Calculated properties

InAl3PAs3 (Pm) / r2SCAN / calculated E_gap: 1.54 eV
trisilicon tetranitride (Si3N4), (0001) slab, about 7 Å thick / PBE / calculated E_gap: 1.88 eV
HfO2 (P42/nmc) / r2SCAN / calculated E_gap: 5.23 eV; vs lab value: HfO2 (phase not stated): band gap 5.8 eV
cubic hafnium(IV) silicate (HfSiO4) (F-43m, No. 216) / HSE06 / calculated E_gap: 6.29 eV; vs lab value: HfSiO4 (amorphous): band gap 6.0 eV
Sn2S3Se (C2/m) / r2SCAN+D3(BJ) / calculated E_gap: 1.18 eV
alpha-elemental tin (Fd-3m, No. 227) / r2SCAN / calculated E_gap: 0.00 eV; vs lab value: band gap 0.0 eV (α, 0 K)
Ca2Be4AsP3 (Cm) / HSE06@PBE / calculated E_gap: 1.40 eV
trigonal Mg2SnZn3S3Se3 (P31m, No. 157) / HSE06@PBE / calculated E_gap: 1.43 eV
rhombohedral sodium metaniobate(11-20) (R3c, No. 161), 11.0 Å film / LDA / calculated E_gap: 2.43 eV; vs lab value: bulk NaNbO3 (perovskite, Pbcm): band gap 3.3 eV
InAl2BP4 (P3m1), (11-20) surface, 3.8 Å film / PBE0@PBE / calculated E_gap: 2.67 eV
cubic Zn3CdTe4 (P-43m, No. 215) / PBEsol / calculated E_gap: 1.04 eV
3R-tungsten(IV) sulfide (R3m, No. 160), 2D form, 3 layers / PBEsol / calculated E_gap: 1.14 eV; vs lab value: WS2 (R3m): optical gap 2.12 eV (nanostructure, 1 layer, 12 K, reflection contrast)
cubic dicesium tin hexaiodide (Cs2SnI6) (Fm-3m, No. 225), (111) face, 13.3 Å film / r2SCAN+D3(BJ)-ATM / calculated E_gap: 0.57 eV
BiSb (P2/c), (001) surface, 9.6 Å film / PBE / calculated E_gap: 0.00 eV
4H-SiC (P63mc), (10-10) surface, 5.3 Å film, hydrogen-capped / PBEsol / calculated E_gap: 3.05 eV; vs lab value: bulk SiC (4H, P63mc): band gap 3.26 eV (300 K)
rutile-type silicon(IV) oxide(001), 5.4 Å film / HSE06@PBE / calculated E_gap: 6.28 eV; vs lab value: bulk SiO2 (P42/mnm): optical gap 8.75 eV (single crystal, 290 K, optical absorption threshold)
c-boron nitride / HSE06@PBE / calculated E_gap: 5.85 eV; vs lab value: band gap 6.0 eV (cubic)
rhombohedral CdZn4S3Te2 (R3m, No. 160) / HSE06 / calculated E_gap: 1.25 eV
rock-salt thorium monosulphide(110), 6.0 Å film / LDA / calculated E_gap: 0.00 eV; vs lab value: bulk ThS (Fm-3m): band gap 0 eV (a metal, no gap)
monoclinic HfVSe4 (C2/m, No. 12) / HSE06 / calculated E_gap: 0.00 eV
monoclinic Ge2Si3 (C2/m, No. 12) / PBE / calculated E_gap: 0.52 eV
wolframite-type ScNbO4 (P2/c) / PBEsol / calculated E_gap: 3.49 eV; vs lab value: band gap 4.8 eV (monoclinic wolframite-type, powder, UV-vis diffuse reflectance)
NbN, (11-20) film, about 8 Å thick, with Hf for the outermost Nb / PBEsol / calculated E_gap: 0.00 eV
cubic Si5C3 (P-43m, No. 215) / PBEsol / calculated E_gap: 0.00 eV
Ga6Se3Te2S, 2D form / WC / calculated E_gap: 1.94 eV
rhombohedral Al4P2AsSb(11-20) (R3m, No. 160), 10.1 Å film / PBE / calculated E_gap: 0.46 eV
YSc2AlN4 (C2/m), (010) surface, 8.0 Å film / PBE / calculated E_gap: 0.97 eV
orthorhombic lithium metagallate (LiGaO2) (Pna2_1, No. 33) / LDA / calculated E_gap: 3.32 eV; vs lab value: band gap 5.6 eV (powder, optical band gap)
cubic nickel monohydride (NiH) (Fm-3m, No. 225), (001) face, 7.4 Å film / PBE / calculated E_gap: 0.00 eV
trigonal Ga12Te9Se2S (P31m, No. 157) / HSE06+D3(BJ)-ATM / calculated E_gap: 0.92 eV
orthorhombic hafnium pentatelluride (HfTe5) (Cmcm, No. 63), 2D form, 2 layers / HSE06 (remark: doubtful: the step to a band edge, which was taken from another method's bands, may not hold here) / calculated E_gap: 0.17 eV; vs lab value: bulk HfTe5 (Cmcm): band gap 0.03 eV (single crystal, Arrhenius fit of resistivity)
orthorhombic zinc silicon nitride / HSE06@PBE / calculated E_gap: 4.97 eV